| Crystal | Space group | Case | Method | Remark | Total magnetic moment per atom [μ_B/atom] | measured |
|---|---|---|---|---|---|---|
| monoclinic Nb2CoO6 | C2/m | - | PBE0 | - | 0.33 | - |
| trigonal EuZn2Sb2 | P-3m1 | - | DFT (r2SCAN) | - | 1.39 | saturation moment per atom = 1.318 μB (trigonal, single crystal, in a saturating field, 1.72 K, SQUID magnetisation) |
| hexagonal GaMn4C2As | P-6m2 | at 4.5 GPa | DFT (r2SCAN) | - | 1.11 | - |
| orthorhombic Ni3Pt2Mn | Pmmm | at 8 GPa | DFT-PBEsol | doubtful | 0.63 | - |
| antiperovskite Co4N | - | at 12 GPa | WC | - | 1.21 | - |
| rhombohedral Mo6US8 | R-3 | +1% biaxial strain in the (10-10) plane | PBEsol+D3(BJ)-ATM | - | 0.13 | - |
| tetragonal Zn4Pd3CoSr2 | P-4m2 | - | PBEsol+SOC | - | 0.04 | - |
| trigonal Ni4Co5Pt | P3m1 | - | DFT (r2SCAN) | - | 1.25 | - |
| orthorhombic Hg2Mn2S3Te | Pmmm | - | hybrid DFT (HSE06) | not the ground state | 1.24 | - |
| rhombohedral VHf2S6 | R-3 | at 1 GPa | r2SCAN+D3(BJ) | - | 0.11 | - |
| tetragonal GaZnNi2Fe4 | P-4m2 | - | MS-B86bl | - | 1.23 | - |
| rhombohedral CrMn2GeS6 | R3 | - | SOGGA11 | - | 0.60 | - |
| tetragonal MnCu2Ba2O2Se2 | I4/mmm | - | AM05 | - | 0.47 | - |
| orthorhombic Pt6MnIn5 | Immm | - | v2-sregTM | - | 0.37 | - |
| rhombohedral Ru3TiBa4O12 | R-3m | - | MS1 | - | 0.20 | - |
| triclinic Cu4Mg4EuCa | P-1 | - | HSE12s | - | 0.73 | - |
| cubic perovskite MnKCl3 | - | -2% biaxial strain in the (111) plane | PBEsol+U | - | 0.00 | - |
| orthorhombic Ni3Pt2Fe2 | Cmmm | -0.5% uniaxial strain along [100] | DFT-PBEsol | - | 1.15 | - |
| cubic FeMnCs2C6N6 | Fm-3m | - | vdW-DF-cx | - | 0.31 | - |
| Ba2FePbO6 | Fm-3m | - | HSE12s | not the ground state | 0.40 | - |
| Fe5CoPd2Ni2 | P4/mmm | - | DFT-PBEsol | - | 1.71 | - |
| tetragonal CuCoO4 | I4_1md | on the lattice of IrCuO4 | hybrid DFT (HSE06) | - | 0.67 | - |
| RuCu4Ag4 | I4/mmm | - | DFT-PBEsol | - | 0.08 | - |
| trigonal VHf2S2Se4 | P-3m1 | +0.8% uniaxial strain along [0001] | rVV10 | - | 0.12 | - |